1. RbMg4Sb3 (P4/mmm), +0.5% uniaxial strain along [001]: SevenNet-0 (machine-learned potential) volume 32.2 Å³/atom
2. Ba$_2$La$_2$O$_5$ (P2$_1$/c), -0.75% biaxial strain in the (001) plane: evGW0@r2SCAN calculated band gap 5.83 eV
3. Li$_2$SrPH (Cmcm): r2SCAN+rVV10 hole mass (harmonic mean over directions) 0.472 m_e
4. Mg$_4$Zn$_3$CdSe$_8$ (C2): HSEsol calculated smallest direct gap 2.698 eV
5. ZnSbSe$_2$I (C2/m), on the lattice of CdSbSe2I: HSE calculated smallest direct gap 1.929 eV
6. ZnHfN$_2$ (I4$_1$/amd): RS-DDH onset of strong absorption (10 per μm) 3.646 eV, reflectance at 589 nm 24.78 %, refractive index at 589 nm 2.982, extinction coefficient at 589 nm 0.000, refractive index at 193 nm 2.030, extinction coefficient at 193 nm 1.922
7. HfPtS$_4$ (P$\bar{3}$m1): B3PW91 calculated smallest direct gap 2.394 eV
8. Sn$_2$SiGe$_2$ (R3m), +2.4% biaxial strain in the (0001) plane: HSE (remark: doubtful) calculated band gap 0.34 eV
9. BaSn$_2$O$_5$ (C2/m): r²SCAN formation energy -2.18 eV/atom
10. Ru3CuAl2 (P3m1): GGA-PBEsol bulk modulus 212 GPa
11. MnHgBr$_2$ (C2/m), on the lattice of MnHgCl2: r²SCAN magnetic moment 0.00 μB/atom
12. MnPtNi2N (P4/mmm), spins parallel: GGA-PBEsol magnetic moment 0.77 μB/atom
13. PbTe2 (Pa-3): SG4 volume 36.6 Å³/atom
14. SeO$_2$ (selenious anhydride) (Aea2): DFT-LDA electron effective mass 1.26 m_e
15. IrPd3 (Pm-3m): r²SCAN volume 14.7 Å³/atom
16. Ca4Pd3Zn (Pmm2): DFT-LDA (remark: doubtful: it includes the strain energy of another functional's geometry) formation energy -0.56 eV/atom
17. Sc2TaC2 (C2/c), -2% biaxial strain in the (001) plane: r2SCAN+SOC calculated band gap 0.00 eV
18. ZnInGaSe3Te (P1), P1 order with 67% unlike pairs: r²SCAN electron effective mass 0.16 m_e
19. BaYAlO$_4$ (I4mm): SevenNet-l3i5 (machine-learned potential) (remark: without LO-TO splitting) highest zone-center phonon 679 cm-1
20. Mn$_4$SnC$_2$As (P$\bar{6}$m2), on the lattice of Mn4GeC2As: HSEsol calculated band gap 0.00 eV
21. Co$_3$Zn$_2$B$_2$ (Cmmm), no spin: HSE volume 9.6 Å³/atom
22. hexagonal molybdenum(IV) telluride: DD-r2SCANH calculated smallest direct gap 1.310 eV [expt.: smallest direct gap 1.06 eV (spectroscopic ellipsometry)]
23. UAsSe (P4/nmm): N12 magnetic moment 0.81 μB/atom [expt.: saturation moment per atom 0.43 μB (4.2 K, spontaneous moment from easy-axis magnetisation)]
24. BaIr$_2$Ga$_5$ (Immm), +3% shear strain between [001] and [100]: GGA-PBEsol density of states within about 0.2 eV of the Fermi level 0.448 states/eV per atom, energy relative to the unstrained cell 1.834 meV/atom, shear stress 0.988 GPa